{"formula": "Ta3Mn", "sg": "P4/mmm, No. 123", "xc": "PET-OMAD-S (machine-learned potential)", "average volume per atom [Å³/atom]": 15.8}
{"formula": "beta-beryllium monoxide", "case": "ε_biax = +1.5% in the (110) plane", "xc": "r2SCAN", "energy relative to the unstrained structure [meV atom⁻¹]": 4.903, "avg. in-plane stress (+ = tension) [GPa]": 7.213}
{"formula": "SrTa2S5O", "sg": "Cm, No. 8", "xc": "TASK", "computed minimum direct band gap [eV]": 2.021}
{"formula": "Cu2CdSnS4", "sg": "I-4", "experimental value": "Cu2CdSnS4 (tetragonal, I-42m): band gap 1.4 eV", "xc": "HISS", "computed minimum direct band gap [eV]": 1.433}
{"formula": "CaNaSCl", "sg": "R3m, No. 160", "xc": "r2SCAN+rVV10", "electron effective mass [m0]": 0.40}
{"formula": "dialuminum triselenide (Al2Se3)", "sg": "P3m1, No. 156", "experimental value": "Al2Se3 (Cc): volume 24.63 Å³/atom (diffraction)", "xc": "rev-vdW-DF2", "average volume per atom [Å³/atom]": 23.3}
{"formula": "Ag3GeS4", "sg": "I-42m", "xc": "MACE-MPA-0 (machine-learned potential)", "K_0 [GPa]": 48}
{"formula": "Cu4TiTe4", "sg": "I-42m", "xc": "r2SCAN", "average volume per atom [Å³/atom]": 23.8}